Calculated properties

Q: What does rev-vdW-DF2 give for the (100) surface of LaScP in I4/mmm (6.3 Å film) (remark: doubtful: it includes the strain energy of another functional's geometry)?
A: The surface formation energy is 1.18 J/m2.

Task: estimate the r²SCAN result for a neutral C interstitial (Cᵢ) in Si₁₁C in P4̄m2 (48-atom cell, Si-rich).
Answer: formation energy E_f 1.70 eV

When AlAs (F-43m) is measured, the volume is 22.67 Å³/atom (diffraction).
Task: estimate the TPSS result for zinc-blende AlAs in F-43m.
Answer: mean atomic volume 23.2 A^3/atom

Q: What does PET-OMat-S (machine-learned potential) give for a neutral Fe vacancy (V_Fe) in FeTa₃ in Pm3̄n (32-atom cell, Fe-rich)?
A: The formation energy E_f is 2.80 eV.

Q: What does MACE-MPA-0 (machine-learned potential) give for IrMn₂N in P6̄m2 (remark: without LO-TO splitting)?
A: The ω_max(Γ) is 445 cm^-1.

Q: What does PET-MAD-S 1.6 (machine-learned potential) give for an ordered Hg₀.₄Zn₀.₆Se₀.₂Te₀.₈(112̄0) slab in R3m (6.5 Å film)?
A: The surface formation energy is 0.30 J/m2.

Task: estimate the SOGGA result for a neutral Te vacancy (V_Te) (site 5 of 7) in ordered W₀.₅Mo₀.₅S₀.₂₅Te₁.₇₅ in P3m1 (36-atom cell).
Answer: net spin magnetisation per cell 1.976 μB and largest single-site spin moment (m_max) 0.576 μB

Task: estimate the PBEsol result for Sn at the Pt position (Sn_Pt) in L12-ordered PtFe₃ (1 in 8) (remark: doubtful).
Answer: net spin magnetisation per cell 61.95 μB

Task: estimate the PBEsol result for a neutral Se vacancy (V_Se) (next to 2 Ti and 1 Zr) in a sheet of ordered Zr₀.₂₅Ti₀.₇₅Se₂ (36-atom cell, from the pure elements).
Answer: formation energy E_f 1.97 eV

Task: estimate the PBEsol result for a neutral N vacancy (V_N) (4-fold site) in Sr₃Li₄Ge₂N₆ in C2/m (45-atom cell).
Answer: net spin magnetisation per cell 1 μB

Q: What does r²SCAN+SOC give for Hf at the Ir position (Hf_Ir) in A15 IrNb₃ (1 in 8)?
A: The electronic DOS in a window of about ±0.4 eV centered on the Fermi energy is 0.725 states/eV per atom.

Task: estimate the PBEsol result for an AlZn₄Ti₅(110) slab in P4/mmm (4.0 Å film).
Answer: nearest-neighbor distance averaged over all atoms 2.652 Å, slab thickness between the outermost nuclei 1.977 Å and minimum nearest-neighbour distance 2.640 Å

Task: estimate the HSE06 result for a (110) film of Al₃CuFe₂ (about 8 Å thick, with Mn for the outermost Cu) (remark: doubtful).
Answer: work function φ 4.60 eV

Task: estimate the PBEsol result for an ordered GeSe₀.₅Te₀.₅(112̄0) slab in R3m (4.1 Å film).
Answer: surface formation energy 0.29 J/m2

Task: estimate the MACE-MPA-0+D3(BJ) (machine-learned potential) result for ordered In₀.₆Ga₀.₂Al₀.₂Sb in Imm2.
Answer: bulk modulus 49 GPa

Task: estimate the r²SCAN+SOC result for a neutral Pt antisite on the Ge site (Pt_Ge) in PtCuCaGe₂ in I4̄m2 (25-atom cell, from the pure elements) (remark: doubtful: it includes the strain energy of another functional's geometry).
Answer: formation energy E_f 0.10 eV

Q: What does PBEsol give for an In₃Rh₂(0001) slab in P3̄m1 (5.5 Å film)?
A: The work function φ is 4.49 eV.

Task: estimate the r²SCAN result for Ti at the Hf position (Ti_Hf) (next to 9 Hf, 1 Pd and 4 Pt) in PdPtHf₄ in P4/mmm (2.78% Ti).
Answer: electronic DOS in a window of about ±0.4 eV centered on the Fermi energy 0.580 states/eV per atom

Task: estimate the PET-OMat-S (machine-learned potential) result for a neutral B antisite on the Ni site (B_Ni) (12-fold site) in Ni₂₀Fe₃B₆ in Fm3̄m (29-atom cell, from the pure elements).
Answer: formation energy E_f 1.44 eV

Task: estimate the LDA result for a NiRhMo₂(110) slab in Pmmm (6.6 Å film).
Answer: work function φ 5.24 eV

Q: What does r²SCAN+SOC give for BaCuBi in I41md (remark: doubtful: it includes the strain energy of another functional's geometry)?
A: The ΔEf is -0.61 eV per atom.

Task: estimate the vdW-DF-cx result for the (11-20) surface of NiAgCu2 in R3m (6.6 Å film).
Answer: work function φ 4.32 eV

Q: What does PBEsol+DMFT give for GaCo₂Fe₃ in C2/m?
A: The highest long-lived on-site d-electron moment in the paramagnetic (PM) phase is 2.163 μB and the largest instantaneous d-shell magnetic moment is 2.528 μB.

Q: What does PBEsol give for an InIr(010) slab in C2/m (6.7 Å film)?
A: The electronic DOS in a window of about ±0.2 eV centered on the Fermi energy is 0.779 states/eV per atom.